r2SCAN gives tetragonal GaNb5Sn2 (I4/mcm) an average volume per atom of 18.4 Å³ per atom. As measured, it has a volume of 18.13 Å³/atom (diffraction).

derived from a Pourbaix diagram (r2SCAN+U, with tabulated energies of ions and oxides) predicts that triclinic AsLiMnO5 (P-1) has a highest energy above the Pourbaix hull per Mn atom at pH 0 for potentials from 1.23 to 1.8 V of 1.81 eV.

r2SCAN predicts that orthorhombic BiBr3I (F222) has a magnetic moment of 0.00 Bohr magnetons per atom.

r2SCAN predicts that rhombohedral Al3O6Rh (R-3) has a calculated density of 5.14 g/cm^3, a signed distance to the hull of all other phases (positive above) of 48 meV per atom and a cohesive energy Ec of 5.98 eV/atom.

r2SCAN gives hexagonal C5Ta2WZr2 (P6_3/mmc) a calculated density of 11.31 g/cm^3, a signed distance to the hull of all other phases (positive above) of 38 meV per atom, a cohesive energy Ec of 8.05 eV/atom and a total DOS at the Fermi energy of 0.17 per eV per atom.

r2SCAN gives orthorhombic Fe2Se2Tl (Cmcm) (remark: the magnetic order is undecided) a maximum local moment m_max of 3.04 μ_B and a μ0M of 0.00 T.

r2SCANh predicts that tetragonal BeSe2Zn (I-42d) has a calculated direct gap Eg^dir of 3.71 eV, a calculated density of 4.87 g/cm^3 and a signed distance to the hull of all other phases (positive above) of 10 meV per atom.

r2SCAN+U predicts that Cs2NaCrCl6 (Fm-3m) has a ΔEf of -1.96 eV/atom.

r2SCAN+rVV10 gives rhombohedral EuF6Si (R-3) (remark: the magnetic order is undecided) a magnetic moment of 0.88 Bohr magnetons per atom.

r2SCAN predicts that GdGaAl (P63/mmc) has a B0 of 69 GPa.

r2SCAN gives cubic CaO2V (Fd-3m) a current spin polarization P (maximized over direction) of 0.0 %, a maximum altermagnetic spin splitting of 0.00 eV, an average altermagnetic (AM) splitting of opposite-spin bands of 0.000 eV and a stabilization energy of the best altermagnetic state over the best non-altermagnetic state of -4.9 meV per magnetic atom.

G0W0 with spin-orbit coupling gives orthorhombic strontium tantalum oxynitride (Ima2) a calculated VBM–CBM gap of 2.68 eV. When SrTaO2N (alloy, I4/mcm) is measured, the band gap is 2.16 eV (diffuse reflectance).

HSE06 predicts that PbAuI3 (C2/m) has a calculated direct gap Eg^dir of 2.49 eV.

r2SCAN predicts that orthorhombic Cr2Mn3S8 (Imm2) has an average volume per atom of 18.9 Å³ per atom.

r2SCAN+rVV10 gives NpPtSb (F-43m) an average volume per atom of 24.6 Å³ per atom.

HSE06 gives monoclinic holmium(III) oxide (C2/m) a ΔEf of -3.70 eV/atom. Experimentally, Ho2O3 (C-type, Ia-3) has a formation enthalpy of -1881 kJ/mol.

PBE gives tetragonal Cs4PdSn4 (P4_2/n) an average volume per atom of 46.2 Å³ per atom.

r2SCAN+D4 predicts that PtGaI7 (P-1) has an average volume per atom of 38.8 Å³ per atom.

r2SCAN gives monoclinic Ag2GeTe3 (Cc) an average volume per atom of 31.3 Å³ per atom.

r2SCAN gives Li3BiO3 (R-3) an average volume per atom of 13.0 Å³ per atom. As measured, Li3BiO3 (P-1) has a volume of 12.51 Å³/atom (diffraction).

r2SCANh predicts that rhombohedral Ca2H7La (R3m) has a calculated VBM–CBM gap of 1.35 eV.

r2SCAN gives tetragonal cerium nickel borocarbide (I4/mmm) a calculated density of 7.25 g/cm^3, a signed distance to the hull of all other phases (positive above) of -35 meV per atom, a cohesive energy Ec of 6.06 eV/atom and a total DOS at the Fermi energy of 0.65 per eV per atom.

r2SCAN predicts that Cs2SiTe3O12 (R-3m) has an average volume per atom of 13.6 Å³ per atom.

r2SCAN predicts that orthorhombic AuIn2 (Fmm2) has a ΔEf of -0.17 eV/atom. Experiment gives AuIn2 (Fm-3m) a formation enthalpy of -0.26 eV/atom (298.15 K).

r2SCAN gives tetragonal C2N3V5 (I4/mmm) a B0 of 291 GPa.

HSE06 predicts that tetragonal sodium bismuth fluoride (P4/mmm) has a magnetic moment of 0.00 Bohr magnetons per atom.

r2SCAN gives cubic Al4HoTb (F-43m) an average volume per atom of 20.0 Å³ per atom.

r2SCAN+U gives tetragonal Co2KO5Y (P4/mmm) a magnetic moment of 0.00 Bohr magnetons per atom.

r2SCAN predicts that orthorhombic AuCaIn (Pnma) has a shear modulus μ of 24 GPa and a Young modulus of 65 GPa.

r2SCAN predicts that rhombohedral Be2Mg2N4Ti (R-3m) has a calculated density of 3.67 g/cm^3, a signed distance to the hull of all other phases (positive above) of 4 meV per atom and a cohesive energy Ec of 5.24 eV/atom.

r2SCAN0 predicts that tetragonal boron oxyfluoride (I4_1) has a calculated VBM–CBM gap of 9.33 eV.

r2SCAN predicts that hexagonal C2VW (P-6m2) has an average volume per atom of 9.7 Å³ per atom.